The (112̄0) surface of ZnCd₂S₂Te (P3m1) (4.1 Å film) was studied in HSE06, where its electron affinity equals 3.23 eV.

Within LDA+U, Sc2NbPt9 (P4/mmm) is found to have a density of states within about 0.4 eV of the Fermi level of 0.403 states/eV per atom.

In₁₂ScSr₃ (P4/mmm) was studied in LDA, where its density of states within about 0.4 eV of the Fermi level equals 0.535 states/eV per atom.

Within r²SCAN, the (110) surface of ordered Sc₀.₅In₀.₂₅Al₀.₂₅N (P4/mmm) (6.7 Å film) is found to have an ionization potential of 4.00 eV.

Within HISS, an isolated sheet of ordered MoS₀.₅Se₁.₅ (Pmc2₁) (2 layers) is found to have a computed band gap of 1.77 eV.

Na3NbSe4 (I-43m) was studied in PBEsol, where its bulk modulus equals 23 GPa.

Ta₁₅Pb₂O₃₂ (R3̄) was studied in PBEsol, where its formation energy equals -2.63 eV per atom.

ZnPtHf (P6̄2m) was studied in HSE06, where its elastic constant C33 equals 191.5 GPa, its elastic constant C44 equals 77.88 GPa and its Poisson's ratio (Hill average) equals 0.339.

A cadmium atom occupying a sodium lattice site in GaBaNaF₆ (P312) (1 in 6) was studied in HSEsol, where its computed widest gap near the Fermi level equals 5.724 eV, its computed gap between filled and empty levels equals 1.249 eV, its net spin moment of the cell equals 1 μB and its largest spin moment on one atom equals 0.291 μB.

Within r²SCAN, an indium atom occupying a zinc lattice site in Zn₂Cu₂Au₂Pd (C2/m) (1 in 8) is found to have a lattice constant a of 8.612 Å, a lattice constant b of 3.762 Å, a lattice constant c of 6.398 Å, a mean distance from the doped site to its 12 nearest neighbours of 2.791 Å and a change in volume per atom of 1.782 %.

Hf substituting for Sb in rhombohedral Sb (R-3m) (1 in 54) was studied in rev-vdW-DF2 (remark: doubtful), where its density of states within about 0.4 eV of the Fermi level equals 0.279 states/eV per atom.

Within r²SCAN, the (100) surface of SrGeOSe₂ (P2₁2₁2₁) (7.0 Å film) is found to have an ionization potential of 5.71 eV.

Al₈PtNi₃Ru₄ (I4/mmm) was studied in PBEsol, where its formation energy equals -0.78 eV per atom.

Within HSE06, an antimony atom occupying a tellurium lattice site (site 3 of 3) in a sheet of Zr₂HfSe₃Te₃ (1 in 9) (remark: doubtful) is found to have a work function of 5.42 eV.

Within vdW-DF-cx, the (100) surface of WHfO₄ (P4/nmm) (5.3 Å film) (remark: doubtful: the cells may differ in a second way, such as a distortion that only some of them made, so their differences needn't come from the stated change) is found to have a density of states within about 0.2 eV of the Fermi level of 0.582 states/eV per atom.

Within HSE12, the (110) surface of ZnAgSr₂ (P4/mmm) (5.4 Å film) is found to have a density of states within about 0.2 eV of the Fermi level of 0.781 states/eV per atom.

Within PBEsol, an aluminum atom occupying a germanium lattice site in AuZr₄Ge (P4/mcc) (1 in 4) is found to have a density of states within about 0.4 eV of the Fermi level of 1.017 states/eV per atom.

Experiment gives undoped SnCa2O4 (Pbam) a band gap of 5.05 eV. Within HSE06, a copper atom occupying a calcium lattice site in SnCa₂O₄ (Pbam) (1 in 8) is found to have a computed widest gap near the Fermi level of 3.812 eV, a computed gap between filled and empty levels of 3.812 eV, a net spin moment of the cell of 1 μB and a largest spin moment on one atom of 0.744 μB.

An isolated sheet of SnTaSe₄ (C2/m) (1 layer) was studied in HSE06+D3(BJ) (remark: doubtful: it includes the strain energy of another functional's geometry), where its formation energy equals -0.45 eV per atom.

A chlorine atom occupying a tellurium lattice site (next to 3 Au, 1 Sb and 2 Sn) in SnAuSbTe₃ (P2₁/m) (1 in 12) was studied in PBEsol, where its substitution energy equals -0.59 eV.

Within r²SCAN, the (0001) surface of Sn₃Ba (P6₃/mmc) (10.8 Å film) is found to have a mean distance to the nearest neighbour of 3.147 Å, a distance between the film's outermost nuclei of 8.314 Å and a shortest distance between two atoms of 2.965 Å.

Al₂AgNi (Fm3̄m) was studied in HSE03, where its computed band gap equals 0.00 eV.

Within HISS, the (101̄0) surface of AlCr₂ (P3̄m1) (14.1 Å film) is found to have a density of states within about 0.2 eV of the Fermi level of 0.469 states/eV per atom.

As measured, InAg3 (Pm-3m) has a = 4.144 Å (diffraction). Within r²SCAN, alpha′-InAg₃ is found to have a lattice constant a of 4.187 Å, a density of 9.916 g/cm³, a mean distance to the nearest neighbour of 2.961 Å and a shortest distance between two atoms of 2.961 Å.

ZnNiHfMg (F4̄3m) was studied in HSE06, where its density of states within about 0.4 eV of the Fermi level equals 0.414 states/eV per atom.

Within PBEsol, a bismuth atom occupying an antimony lattice site in SnIn₂Au₂Sb (P4̄m2) (1 in 4) is found to have a density of states within about 0.4 eV of the Fermi level of 0.413 states/eV per atom.

Within LDA, the (110) surface of AgNiMg₂ (P4/mmm) (6.5 Å film) (remark: doubtful) is found to have a density of states within about 0.2 eV of the Fermi level of 0.448 states/eV per atom.

Within r²SCAN, the (110) surface of In₂GeS (I4̄2d) (6.3 Å film) is found to have a surface energy of 0.53 J/m².

Within HSEsol, the (110) surface of Mo₂Nb₂CN₃ (P2/m) (12.7 Å film) is found to have a computed band gap of 0.00 eV.

Within r²SCAN, the (112̄0) surface of Ga₅N₂As₂Sb (R3m) (7.4 Å film) is found to have a surface energy of -0.05 J/m².

A neutral H interstitial in HfZrMoZn (F-43m) (32-atom cell) was studied in HSE06, where its density of states within about 0.4 eV of the Fermi level equals 0.596 states/eV per atom.

Within rVV10, Hg substituting for Cd in Cd2SnBr6 (C2/m) (1 in 8) is found to have a substitution energy of 1.39 eV.